| Formula | Symmetry | System | experiment | Functional | Remark | Result |
|---|---|---|---|---|---|---|
| CdI2-type HfS₂ | - | - | band gap = 1.7 eV | DFT-HSE06 | - | calculated band-gap energy 1.65 eV |
| seifertite (SiO₂) | Pbcn, orthorhombic | - | SiO2 (phase not stated): band gap = 9.0 eV (300 K) | r2SCAN+rVV10 | - | calculated band-gap energy 6.70 eV |
| Si₅GeP₈ | Cc, monoclinic | - | - | PET-MAD-S 1.6 (machine-learned potential) | without LO-TO splitting | highest Γ-point phonon frequency 526 cm-1 |
| CdBrI | - | two-dimensional crystal, strained -0.8% along both in-plane axes | - | DFT-PBE | doubtful | CBM depth below vacuum 3.99 eV |